Simulation summary

* AlZnMn2 [P4/mmm]: DFT (PBEsol) average volume per atom 13 Å3/atom
* Cd3S2Te [P3m1]: DFT (PBE) average volume per atom 29 Å3/atom
* MgZnTe2 [P3m1], +2.4% biaxial strain in the (0001) plane: PBE+D3 average volume per atom 32 Å3/atom
* alpha-quartz silicon dioxide [P3121], -3% equibiaxial strain in (0001): Tersoff (force field) average volume per atom 13 Å3/atom [experiment: unstrained SiO2 (P3121): volume 12.62 Å³/atom (diffraction)]
* tantalum trialuminide [I4/mmm]: DFT (PBEsol) average volume per atom 16 Å3/atom
* Tl5Bi3 [I4/mcm], +1.5% uniaxial strain along [100]: DFT-LDA average volume per atom 29 Å3/atom
* cubic perovskite PbMoO3 [Pm-3m], at 2 GPa: rev-vdW-DF2 average volume per atom 13 Å3/atom
* TaTiC2 [R-3m]: SevenNet-0 (machine-learned potential) average volume per atom 11 Å3/atom
* Cd6Te5Se [P31m], +0.8% biaxial strain in the (0001) plane: SevenNet-l3i5 (machine-learned potential) average volume per atom 36 Å3/atom
* Sn2Ni3Sb2 [C2/m], +1% equibiaxial strain in (100): optB88-vdW average volume per atom 19 Å3/atom
* GaScB2N4 [Amm2], -0.5% [010] uniaxial strain: DFT (PBEsol) average volume per atom 9 Å3/atom
* NiPtSi2 [Pmn21], at 6 GPa: PET-OMat-S (machine-learned potential) average volume per atom 13 Å3/atom